{"formula": "NbNiGe", "sg": "Pnma, No. 62", "case": "(100) face, 6.2 Å film", "xc": "DFT (LDA)", "E_vac − EF [eV]": 4.74}
{"formula": "pyrite-type PtP2", "sg": "Pa-3, No. 205", "case": "tellurium substituting for phosphorus (Te_P), 1 in 32", "xc": "DFT (r2SCAN)", "substitutional energy [eV]": 2.61}
{"formula": "SrAu2ZnGa", "sg": "I-4m2", "xc": "PET-OMat-S (machine-learned potential)", "isotropic shear modulus μ (Hill approximation) [GPa]": 11.88, "E_VRH [GPa]": 33.49, "elastic stiffness c11 [GPa]": 72.05, "elastic stiffness c12 [GPa]": 51.62, "elastic stiffness c13 [GPa]": 58.02, "elastic stiffness c33 [GPa]": 76.41}
{"formula": "HfZrS4", "sg": "C2/c", "case": "sheet, 1 layer", "xc": "rVV10", "formation enthalpy [eV per atom]": -1.61}
{"formula": "Ga3NPAs", "sg": "P3m1", "case": "neutral Ga vacancy (site 4 of 6), 36-atom cell, from the pure elements", "xc": "PET-OMat-S+D3(BJ) (machine-learned potential)", "ΔEf [eV]": 2.97}
{"formula": "VSnSSe3", "sg": "Pm, No. 6", "case": "free-standing 2D crystal, 2 layers", "xc": "rVV10", "remark": "doubtful", "spin polarisation of the electronic states near the Fermi level [%]": 49.69}
{"formula": "ordered Hf0.4Zr0.6N", "sg": "I4/mmm, No. 139", "case": "neutral missing zirconium atom (v_Zr) (site 1 of 2), 50-atom cell, from the pure elements", "xc": "hybrid DFT (HSE06)", "remark": "doubtful: it includes the strain energy of another functional's geometry", "ΔEf [eV]": 2.34}
{"formula": "TiPtS2Se2", "sg": "Pm", "case": "neutral Pt-on-Se antisite (next to 1 Pt and 2 Ti), 24-atom cell, from the pure elements", "xc": "r2SCAN+rVV10", "ΔEf [eV]": 1.59}
{"formula": "FeAg5PdCu2", "sg": "Fmm2", "xc": "DFT-PBEsol", "formation enthalpy [eV per atom]": 0.12}
{"formula": "Cd3ZnS4", "sg": "R3m", "xc": "hybrid DFT (HSE06)", "volume per atom [A^3/atom]": 24.1}
{"formula": "SnGe7Si4", "sg": "Pm", "case": "neutral Ge vacancy (site 2 of 7), 24-atom cell, from the pure elements", "xc": "DFT-PBEsol", "remark": "doubtful: a label or description may not fit the structure that was computed", "ΔEf [eV]": 2.19}
{"formula": "Hf3TaAl2C2", "sg": "P3m1, No. 156", "case": "scandium substituting for hafnium (Sc_Hf) (site 2 of 3), 1 in 12", "xc": "DFT (r2SCAN)", "a-axis length [Å]": 3.208, "c lattice constant [Å]": 14.28, "average distance from the dopant site to its 3 nearest neighbors [Å]": 2.272, "volume change per atom [%]": 0.296}
{"formula": "In5GaAs2Sb4", "sg": "C2", "case": "(100) surface, 6.7 Å film", "xc": "hybrid DFT (HSE06)", "remark": "doubtful: it includes the strain energy of another functional's geometry", "E_surf [J m⁻²]": 0.48}
{"formula": "ordered In0.5Ga0.5LuO3", "sg": "C2/m, No. 12", "xc": "hybrid DFT (HSE06)", "computed bandgap [eV]": 4.57}
{"formula": "Pb2CdS3", "sg": "Cmcm, No. 63", "xc": "hybrid DFT (HSE06)", "formation enthalpy [eV per atom]": -0.57}
{"formula": "BaMg6Zn4", "sg": "P-6m2, No. 187", "case": "neutral barium self-interstitial (Ba_i), 33-atom cell, from the pure elements", "xc": "MS0", "remark": "doubtful: it includes the strain energy of another functional's geometry", "ΔEf [eV]": 2.39}
{"formula": "ZrSi3O8", "sg": "Cmmm, No. 65", "case": "neutral missing oxygen atom (v_O) (next to 3 Si), 24-atom cell", "xc": "GW (G₀W₀@HSE06)", "computed occupied-unoccupied gap [eV]": 3.219}
{"formula": "Cu3AsS4", "sg": "P-43m", "case": "neutral Zn interstitial, 32-atom cell", "xc": "DFT (r2SCAN)", "remark": "doubtful: a label or description may not fit the structure that was computed", "density of states within about 0.4 eV of the Fermi energy [states/eV per atom]": 0.265}
{"formula": "Ta2Mo3CrC6", "sg": "P3m1, No. 156", "case": "silicon substituting for carbon (Si_C) (site 1 of 6), 1 in 24", "xc": "DFT-PBEsol", "substitutional energy [eV]": 2.80}
{"formula": "Mg2LaZn4", "sg": "I4/mmm, No. 139", "xc": "r2SCAN+rVV10", "density of states within about 0.4 eV of the Fermi energy [states/eV per atom]": 0.422}
{"formula": "β-Sr2GeN2", "case": "(110) face, 9.7 Å film", "xc": "PET-OMAD-S (machine-learned potential)", "E_surf [J m⁻²]": 0.80}
{"formula": "ordered Ta0.5Nb0.5As1.75P0.25", "sg": "P1, No. 1", "xc": "DFT (LDA)", "remark": "doubtful: it includes the strain energy of another functional's geometry", "ΔE_mix vs. Cm TaNbAs4 and Cm TaNbP4 [meV atom⁻¹]": 5.517}
{"formula": "melilite-type Sr2ZnGe2OS6", "xc": "SevenNet-0 (machine-learned potential)", "volume per atom [A^3/atom]": 23.7, "measured": "volume = 22.92 Å³/atom (293 K, diffraction)"}
{"formula": "Cs2AlGaC4O12", "sg": "P-1", "xc": "DFT (LDA)", "remark": "doubtful", "direction-averaged hole mass mh (harmonic mean) [m₀]": 5.186}